Y2C (space group P-3m1) | r²SCAN | density of states within about 0.2 eV of the Fermi level 0.861 states/eV per atom | mean Fermi velocity 2.320 10⁵ m/s | Drude plasma energy (mean over directions) 2.588 eV | Drude plasma energy (in the basal plane) 2.835 eV | Drude plasma energy (along c) 2.006 eV | resistivity times mean free path, ρλ (mean over directions) 19.31 10⁻¹⁶ Ω m²
NaRbBi2Te4 (space group C2) | SG4 | hole mass (harmonic mean over directions) 1.806 m_e
W2IrRu (space group I4/mmm) | HSE12s | bulk modulus 367 GPa
CaP4 (space group P2_1/c) | HSE06 | computed smallest direct gap 1.737 eV
D019 MoCo3 | r²SCAN | volume 11.3 Å³ per atom; vs experiment: volume = 11.69 Å³/atom (diffraction)
Li2CaMgBr4Cl2 (space group P1) | PET-MAD-S 1.6+D3(BJ) (machine-learned potential) | formation energy -2.16 eV per atom
VW (space group Fd-3m), cell parameters taken from TaW | r²SCAN (remark: without LO-TO splitting) | highest zone-center phonon 224 cm⁻¹
CaMgHgF6 (space group Imm2) | PBEsol (remark: without LO-TO splitting) | highest zone-center phonon 400 cm⁻¹
Pb2Ge2S3Se (space group R-3m) | MS2 | computed smallest direct gap 0.176 eV
chromium(II) sulfide (CrS) (space group P6_3/mmc) | r²SCAN (remark: not the ground state) | density 4.190 g/cm³ | mean distance to the nearest neighbour 2.554 Å | lattice constant a 3.574 Å | lattice constant c 6.023 Å | mean distance from the S site to its 6 nearest neighbours 2.554 Å; vs experiment: density = 4.85 g/cm³ (hexagonal), a = 3.455, c = 5.766 Å (NiAs type)
KC2N2Br (space group C2/m) | r²SCAN | lowest optical phonon at the zone centre (negative if imaginary) -152.5 cm⁻¹
Ba2SrMn2O8 (space group R-3m), (0001)-plane biaxial strain: +1.5%, cell clamped out of plane | PBEsol+DMFT | largest lasting moment of a d shell in the paramagnet 1.813 μB | largest instantaneous moment of a d shell 2.298 μB